First-principles data

Sn27O52 (P2/m) by r2SCAN => energy of formation -1.82 eV per atom
BaAu2S2 (I41/amd) by r²SCAN+rVV10 => calculated band gap 1.79 eV [experiment: optical gap 2.49 eV (at an unstated temperature)]
Cd3Li (Pm-3m, No. 221) by r2SCAN => net moment 0.00 μB per atom
InS (I4/mcm) by r2SCAN => volume 25.6 Å³ per atom [experiment: InS (Pnnm): volume 23.29 Å³/atom (diffraction)]
rutile niobium dioxide(101) by r2SCAN => surface energy 1.05 J/m²
Mn5Co2O8 (P2_1, No. 4) by r²SCAN+U => energy of formation -1.64 eV per atom
Ba2CuO4 (I4/mmm) by r2SCAN => density 6.42 g/cm³, energy above competing phases 64 meV/atom, cohesive energy 4.68 eV/atom, states at Fermi level 0.36 per eV per atom
Ti2Tl6O6S (Pmmn, No. 59) by G0W0@r²SCAN (with r²SCAN's spin-orbit coupling added) => calculated least direct gap by G0W0 with spin-orbit coupling 2.74 eV, calculated excess of the least direct gap over the band gap by G0W0 with spin-orbit coupling 0.31 eV
ZnK4SeS2 (P-1, No. 2) by HSE06 => energy of formation -1.14 eV per atom
Sr2SiO4 (C2/c) by r2SCAN => net moment 0.00 μB per atom
Sb2O9S2 (P4_12_12, No. 92), temperature: 300 by Boltzmann equation in r²SCAN => mean width of the phonons, as a share of their frequency, at 300 K by the Boltzmann equation in r2SCAN 22.20 %
IrBa2H5 (P4/nmm, No. 129) by r2SCAN => shear modulus 19 GPa, Young's modulus 50 GPa
Ga7ZnBa2 (P-4m2, No. 115) by r2SCAN => bulk modulus 54 GPa
BeTaB(116) (I-4m2, No. 119) by r2SCAN => surface energy 3.43 J/m²
Sn16AuBa2 (C2/m, No. 12) by r2SCAN => net moment 0.00 μB per atom
Sr2FeMoO6 (I4/m) by r2SCAN => width of the clear window above the lowest plasmon 2.10 eV, width of the hyperbolic range of photon energy 0.00 eV, chroma C* 6, lightness L* 43, redness a* -3, yellowness b* -4
Al7Zr11 (P-31m, No. 162) by PBEsol => volume 19.6 Å³ per atom
TaCaBaN3 (P2_1, No. 4) by r2SCAN => shear modulus 31 GPa, Young's modulus 83 GPa
TaBiRb2O6 (Fm-3m, No. 225) by G0W0@r²SCAN => complexity factor of the electrons by G0W0 2.9, electron mass by G0W0, in the lightest direction 0.27 mₑ, electron mass by G0W0, in the heaviest direction 0.27 mₑ, assured complexity factor of the electrons by G0W0 2.9, assured density-of-states mass of the electrons by G0W0 0.56 mₑ
Sr9HO8 (I4/mmm), spin-orbit: if heavy by r2SCAN => resistivity at 300 K of a square wire 8 nm wide in r2SCAN, with any correction for spin-orbit coupling 93.5 μΩ cm
NaK2PO4 (Pnma, No. 62) by HSE06 => calculated least direct gap 6.09 eV
Ta2AlGaNa4O10(011) (Pmc2_1, No. 26) by r2SCAN (remark: may be polar) => surface energy 1.23 J/m²
In2Ba5Se8(101) (Fmm2, No. 42) by r2SCAN => surface energy 0.30 J/m²
Ta3As2(001) (I4/mmm, No. 139) by r²SCAN+rVV10 => surface energy 0.42 J/m²